DFT results

Task: estimate the HSE result for Hf<sub>4</sub>Y<sub>3</sub>LaO<sub>14</sub> [R-3m] (-0.5% isotropic strain within the (0001) plane).
Answer: volume 13 Å³/atom

Q: What does GGA-PBEsol give for La<sub>5</sub>Si<sub>2</sub>O<sub>12</sub> [C2/m]?
A: The volume is 14 Å³/atom.

Q: What does r2SCAN+D3(BJ)-ATM give for C<sub>3</sub>H<sub>5</sub>N<sub>9</sub> [P-1] (external pressure of 3 GPa) (remark: doubtful)?
A: The hole mass (harmonic mean over directions) is 4.426 m_e.

Q: What does GGA-PBEsol give for La2Mo4O15 [P21/c] (+0.5% biaxial strain in the (001) plane) (remark: without LO-TO splitting)?
A: The top optical phonon is 985 cm-1.

Q: What does HSE06+D3 give for In<sub>3</sub>AlBr<sub>12</sub> [C2]?
A: The lattice constant a is 13.27 Å, the lattice constant b is 11.60 Å, the lattice constant c is 6.685 Å, the density is 4.365 g/cm³, the mean distance to the nearest neighbour is 2.607 Å and the β of the conventional cell is 100.2 °.

Task: estimate the r2SCAN+rVV10 result for MnSr<sub>2</sub>Br<sub>6</sub> [R-3].
Answer: largest spin moment on one atom 4.517 μB

Q: What does PET-OMat-S (machine-learned potential) give for In<sub>4</sub>Cr<sub>2</sub>Ca [I4/mmm] (remark: not the ground state)?
A: The elastic constant C11 is 64.98 GPa, the elastic constant C12 is 93.77 GPa, the elastic constant C13 is 33.00 GPa, the elastic constant C33 is 157.1 GPa and the elastic constant C44 is 37.16 GPa.

Q: What does HSE06+D3 give for C<sub>3</sub>H<sub>5</sub>AuIN [P2<sub>1</sub>/m]?
A: The calculated band gap is 4.3 eV.

Task: estimate the HSE result for GaIr<sub>3</sub>La<sub>2</sub>Si<sub>4</sub> [P-4m2].
Answer: density of states within about 0.2 eV of the Fermi level 0.401 states/eV per atom

Task: estimate the GGA-PBEsol result for wurtzite-stannite ZnCu<sub>2</sub>GeS<sub>4</sub> [Pmn2<sub>1</sub>] (-0.8% axial strain in the [010] direction).
Answer: volume 18 Å³/atom

Task: estimate the rVV10 result for C<sub>20</sub>H<sub>10</sub>N<sub>2</sub> [P-1].
Answer: hole mass (harmonic mean over directions) 3.087 m_e

Task: estimate the MS2 result for Pb2ScBiSn2O9 [Cmmm] (remark: doubtful: it includes the strain energy of another functional's geometry).
Answer: energy of formation -1.8 eV/atom

Q: What does HSE give for Zn<sub>2</sub>Ni<sub>4</sub>Sc<sub>3</sub> [C2/m]?
A: The volume is 15 Å³/atom.

Q: What does HSE give for CoZrSi [Pnma] (+1.2% isotropic strain within the (010) plane)?
A: The density of states within about 0.4 eV of the Fermi level is 0.464 states/eV per atom, the energy relative to the unstrained cell is 4.281 meV/atom and the mean in-plane stress, positive in tension is 3.832 GPa.

Task: estimate the GGA-PBEsol result for MgTiO3 [P4mm] (remark: without LO-TO splitting).
Answer: top optical phonon 808 cm-1
Experiment gives MgTiO3 (R-3) a highest zone-centre phonon of 714 cm⁻¹ (powder, 293 K, Raman spectroscopy).

Q: What does DFT-LDA give for Zr2TiS6 [P-31c] (remark: doubtful: it includes the strain energy of another functional's geometry)?
A: The energy relative to the P-31m order with 67% unlike pairs is -0.066 meV/atom.

Task: estimate the HSEsol result for Cd<sub>3</sub>MgS<sub>4</sub> [P2<sub>1</sub>/m].
Answer: calculated smallest direct gap 1.625 eV

Q: What does GGA-PBEsol give for ScYTe<sub>4</sub> [C2]?
A: The volume is 27 Å³/atom.

Q: What does HSE give for BiZn<sub>2</sub>CdSb [P-3m1] (-1.5% isotropic strain within the (0001) plane)?
A: The calculated band gap is 0.0 eV.

Q: What does HSE give for CsPo [Pbam] (+3% biaxial strain in the (001) plane)?
A: The volume is 51 Å³/atom.

Q: What does optB86b-vdW give for a nanosheet of MoWS<sub>3</sub>Se?
A: The hole mass (harmonic mean over directions) is 0.509 m_e.

Task: estimate the r²SCAN result for GaAlNAs [Pmm2].
Answer: density 4.801 g/cm³, mean distance to the nearest neighbour 2.105 Å, lattice constant a 3.557 Å, lattice constant b 3.590 Å, lattice constant c 15.08 Å and mean distance from the Al site to its 2 nearest neighbours 1.994 Å

Q: What does PET-OMAD-S (machine-learned potential) give for Al<sub>5</sub>GaAs<sub>6</sub> [Pmm2] (+1.2% isotropic strain within the (001) plane)?
A: The energy relative to the unstrained cell is 1.976 meV/atom and the mean in-plane stress, positive in tension is 1.142 GPa.

Task: estimate the r²SCAN result for Ba2In5Al3 [P-4m2] (-1.5% biaxial strain in the (001) plane).
Answer: volume 27 Å³/atom

Task: estimate the r²SCAN result for Ga<sub>3</sub>Al<sub>3</sub>Mn<sub>2</sub> [C222] (+1.2% isotropic strain within the (001) plane).
Answer: density of states within about 0.2 eV of the Fermi level 0.391 states/eV per atom, spin polarisation near the Fermi level 22.82 % and largest spin moment on one atom 2.569 μB

Task: estimate the r²SCAN result for LiNa<sub>4</sub>I<sub>5</sub> [R-3m].
Answer: volume 32 Å³/atom

Q: What does GGA-PBEsol give for Cd<sub>2</sub>SeTe [P3m1] (+2% isotropic strain within the (11-20) plane)?
A: The energy relative to the unstrained cell is 4.908 meV/atom and the mean in-plane stress, positive in tension is 1.321 GPa.

Q: What does r2SCAN+D3(BJ) give for TiVSn2S8 [P2/m]?
A: The shortest distance from S to its first shell of neighbours is 2.403 Å and the longest distance from S to its first shell of neighbours is 2.579 Å.

Q: What does HSE06+D3 give for alpha-O [C2/m] (+2% uniaxial strain along [010], other dimensions held)?
A: The shortest distance from O to its first shell of neighbours is 1.210 Å and the longest distance from O to its first shell of neighbours is 1.210 Å.

Q: What does r²SCAN give for Rh4NiCu5 [P3m1] (+1% biaxial strain in the (0001) plane, other dimensions held)?
A: The density of states within about 0.2 eV of the Fermi level is 0.854 states/eV per atom, the spin polarisation near the Fermi level is -17.03 %, the largest spin moment on one atom is 0.842 μB, the energy relative to the unstrained cell is 3.875 meV/atom and the mean in-plane stress, positive in tension is 4.693 GPa.

Q: What does GGA-PBEsol give for Li<sub>3</sub>RhLa<sub>4</sub> [Pmm2]?
A: The volume is 27 Å³/atom.

Q: What does GGA-PBEsol give for PdNiPt<sub>8</sub>La<sub>2</sub> [P-6m2]?
A: The volume is 18 Å³/atom.